Compound	Symmetry	System	Functional	Remark	Result	observed
Al6 Cu1 Pt2 Ti3	Imm2	ε_biax = +2% in the (010) plane	PET-OMAD-S (machine-learned potential)	-	atomic volume 15 Å³/atom	-
F1 O2 Rb1 S1	P21/m	ε_biax = -1% in the (001) plane	DFT (PBEsol)	-	unit cell dimension a 4.678 Å; lattice parameter b 5.869 Å; unit-cell parameter c 7.140 Å; volumetric mass density 2.976 g/cc; average nearest-neighbor distance ⟨d_NN⟩ 1.825 Å; shortest S–neighbor distance in the first coordination shell 1.476 Å	F1 O2 Rb1 S1 (P21/m): a = 7.175, b = 5.859, c = 4.842 Å (on the paper's own axes)
B2 IrAl	Pm-3m	-	CHGNet 0.3.0 (machine-learned potential)	-	speed of sound (longitudinal, polycrystalline) 4.773 km/s; transverse wave speed c_T in a polycrystalline solid 2.104 km/s; θ_D from elastic constants 295.3 K	-
C7 Ge1 Si4	P-6	[11-20]–[1-100] shear strain: +1.5%	PBE+D3(BJ)	-	theoretical smallest direct gap 0.278 eV	-
Bi1 Sb1	R3m	uniaxial strain ε = +4.5% along [0001]	PW91	-	min. optical phonon freq. at Γ (imag. as negative) 99.60 cm-1	-
Tl3I2Br	P-6m2	-	PET-OMAD-S (machine-learned potential)	-	E_f -0.7 eV per atom	-
La1 O3 Sc1	P3m1	fixed LaLuO3 cell	HSEsol	-	theoretical smallest direct gap 4.182 eV	unstrained La1 O3 Sc1 (Pnma): band gap 6.0 eV (onset of optical conductivity)
Al4 Cd1 O8 Zn1	F-43m	-	MACE-MPA-0 (machine-learned potential)	-	B_0 175 GPa	-
Pt1 Sn2 Zn1	P-3m1	-	SevenNet-0 (machine-learned potential)	-	min. optical phonon freq. at Γ (imag. as negative) 57.00 cm-1	-
L12 PdAu3	Pm-3m	+3% uniaxial strain along [001], other dimensions held	EAM (force field)	without LO-TO splitting	highest Γ-point phonon frequency 135 cm-1	-
GeGa3SbS7	P3m1	-	rVV10	-	atomic volume 21 Å³/atom	-
Li3Bi	P63/mmc	+2.4% uniaxial strain along [11-20]	HSE06@PBE	-	theoretical E_gap 0.8 eV	unstrained Li3Bi (Fm-3m): band gap 0.7 eV (thermal gap)
Al1 Ga3 In2 N6	Cm	ε_biax = +1.5% in the (100) plane	DFT (PBEsol)	-	unit cell dimension a 17.07 Å; lattice parameter b 3.325 Å; unit-cell parameter c 5.757 Å; volumetric mass density 5.934 g/cc; average nearest-neighbor distance ⟨d_NN⟩ 1.957 Å; shortest In–neighbor distance in the first coordination shell 2.096 Å	-
Mn1 Si2 W1	Amm2	-	PET-OMat-S (machine-learned potential)	-	E_f -0.1 eV per atom	-
Ga2AlN3	P63mc	+1.12% shear strain between [0001] and [11-20]	DFT (PBEsol)	-	average nearest-neighbor distance ⟨d_NN⟩ 1.917 Å; shortest Al–neighbor distance in the first coordination shell 1.897 Å; d_max from Al to its first coordination shell 1.914 Å	-
Al4 Ga1 N6 Y1	Cm	-	HSE06@PBE	-	theoretical smallest direct gap 4.265 eV	-
Mg1 S6 Zn5	Cm	under 2 GPa	GLLB-SC	-	theoretical smallest direct gap 3.921 eV	-
Co4 Dy1 Fe1	P-6m2	-	PET-OMat-S (machine-learned potential)	-	min. optical phonon freq. at Γ (imag. as negative) 77.41 cm-1	-
Nb1 O8 V1 W1	Cm	-	PET-MAD-S 1.6 (machine-learned potential)	-	min. optical phonon freq. at Γ (imag. as negative) -59.70 cm-1	-
alpha-AgGaO2	R-3m	-	vdW-DF-cx	-	theoretical E_gap 0.7 eV	band gap 2.4 eV (α)
Fe4 P6 Pr1	C2/c	-	DFT (PBE)	-	unit cell dimension a 8.578 Å; lattice parameter b 7.456 Å; unit-cell parameter c 10.00 Å; interaxial angle β in the conventional cell 104.9 °	-
H2 Pd2 Th1	P6/mmm	-	DFT (PBEsol)	-	E_f -0.6 eV per atom	-
Sn2Ge3Si3	R3m	-	PET-OMat-S (machine-learned potential)	-	atomic volume 25 Å³/atom	-
Nb1 O4 Y1	P21	-	DFT (PBEsol)	-	min. optical phonon freq. at Γ (imag. as negative) 113.8 cm-1	-
FePt2Ni	P4/mmm	-	DFT (PBE)	-	average DOS within approximately ±0.2 eV of the Fermi level 0.781 states/eV per atom; avg. Fermi velocity v_F 3.674 10⁵ m/s; spin polarization near the Fermi level -55.29 %; largest local magnetic moment (spin contribution) 3.254 μ_B	-
As2 Ba1 Mn2	I4/mmm	-	DFT (PBEsol)	-	unit cell dimension a 4.010 Å; unit-cell parameter c 13.02 Å; volumetric mass density 6.298 g/cc; average nearest-neighbor distance ⟨d_NN⟩ 2.636 Å	a = 4.169, c = 13.473 Å (tetragonal ThCr2Si2-type, single crystal, 293 K, single-crystal x-ray diffraction)
K1 Lu1 S2	R-3m	ε_biax = -1.5% in the (10-10) plane	r2SCAN meta-GGA	-	strain perpendicular to the (10-10) plane 0.849 %	-
Cr2Se3O9	P63/m	-	r2SCAN meta-GGA	-	largest local magnetic moment (spin contribution) 2.850 μ_B	-
In6 Mo1 Ta1	P4/mmm	ε_biax = +1% in the (100) plane	SevenNet-l3i5 (machine-learned potential)	-	E_strained − E_unstrained 0.433 meV atom⁻¹; direction-averaged in-plane stress σ_ip (positive for tension) 0.300 GPa	-
Li1 Na1 O1	P4/nmm	-	GW (G₀W₀@LDA)	-	theoretical E_gap 6.0 eV	-
GaAl2P3	Cc	+2.4% biaxial strain in the (010) plane	PET-MAD-S 1.6+D3(BJ) (machine-learned potential)	-	E_strained − E_unstrained 12.64 meV atom⁻¹; direction-averaged in-plane stress σ_ip (positive for tension) 4.032 GPa	-
BiSbSTe2	-	sheet, +1.5% biaxial strain in its plane	DFT (PBE)	-	theoretical smallest direct gap 1.072 eV	-